Computed values

* GaBAsSb (R3m), on the lattice of InBAsSb: PET-OMAD-S (machine-learned potential) lowest zone-center optical phonon frequency (negative if imaginary) 71.78 cm-1
* 1T-SnSe<sub>2</sub> (P-3m1, no. 164): MACE-MPA-0 (machine-learned potential) (remark: doubtful: it includes the strain energy of another functional's geometry) formation energy per atom -0.34 eV per atom; vs experimental value: formation enthalpy -120 kJ/mol (298 K, thermochemical tables)